Computed values

tetragonal MnPt5P [P4/mmm] by GGA-PBEsol => DOS near EF (about ±0.4 eV) 0.447 states/eV per atom, spin polarization around the Fermi energy 35.61 %, largest local magnetic moment (spin contribution) 3.941 μB; vs expt.: ordered moment 3.051 μB (for Mn, 9 K, powder neutron diffraction)
Mg6In2N [Fm-3m] by TM => DOS near EF (about ±0.4 eV) 0.403 states/eV per atom
WCrB2 [I41md] by HSE06 hybrid DFT => DOS near EF (about ±0.4 eV) 0.311 states/eV per atom
orthorhombic TaNb2Ge6 [C222], point defect Hf_Ta, 1-in-4 replacement by optPBE-vdW => DOS near EF (about ±0.4 eV) 0.339 states/eV per atom
triclinic LaAu3As2 [P-1], point defect Lu_La, 1-in-4 replacement by HSE06 hybrid DFT => DOS near EF (about ±0.4 eV) 0.123 states/eV per atom
orthorhombic Ag5CuSn2 [Fmm2] by r2SCAN+rVV10 => DOS near EF (about ±0.4 eV) 0.261 states/eV per atom
cubic Ni6BSn2 [Fm-3m], neutral point defect B_Ni, 36-site supercell by N12-SX => DOS near EF (about ±0.4 eV) 0.360 states/eV per atom
tetragonal Co8Cu [I4/mmm], neutral point defect V_Co (next to 11 Co and 1 Cu), 27-site supercell by v2-sregTM => DOS near EF (about ±0.4 eV) 0.902 states/eV per atom, spin polarization around the Fermi energy -67.35 %, total spin moment per cell 40.16 μB, largest local magnetic moment (spin contribution) 1.844 μB
orthorhombic Mo2P3 [Amm2] by r2SCAN meta-GGA => DOS near EF (about ±0.4 eV) 0.206 states/eV per atom
tetragonal In2Au4SbBi [I4/mmm], neutral point defect V_In, 32-site supercell by optB88-vdW => DOS near EF (about ±0.4 eV) 0.419 states/eV per atom
Ni4GeSi [P4mm] by r2SCAN+rVV10 => DOS near EF (about ±0.4 eV) 0.292 states/eV per atom
rhombohedral MoAl5 [R-3c], molybdenum-site vanadium, 1-in-8 replacement by r2SCAN meta-GGA => DOS near EF (about ±0.4 eV) 0.235 states/eV per atom
tetragonal Co2Pt2PdNi [P4mm] by r2SCAN meta-GGA => DOS near EF (about ±0.4 eV) 0.934 states/eV per atom, spin polarization around the Fermi energy -68.09 %, largest local magnetic moment (spin contribution) 2.207 μB
tetragonal V4Rh4Co [I4/mmm], point defect Pd_Rh, 1-in-12 replacement by r2SCAN meta-GGA => DOS near EF (about ±0.4 eV) 1.034 states/eV per atom
tetragonal Sr2Au4InSn3 [P-4m2] by GGA-PBEsol => DOS near EF (about ±0.4 eV) 0.395 states/eV per atom
Fe3Co3Ni4 [P3m1], Cu substituting for Ni (next to 3 Fe and 9 Ni), 25% Cu by GGA-PBEsol => DOS near EF (about ±0.4 eV) 1.075 states/eV per atom, spin polarization around the Fermi energy -38.21 %, total spin moment per cell 13.71 μB, largest local magnetic moment (spin contribution) 2.306 μB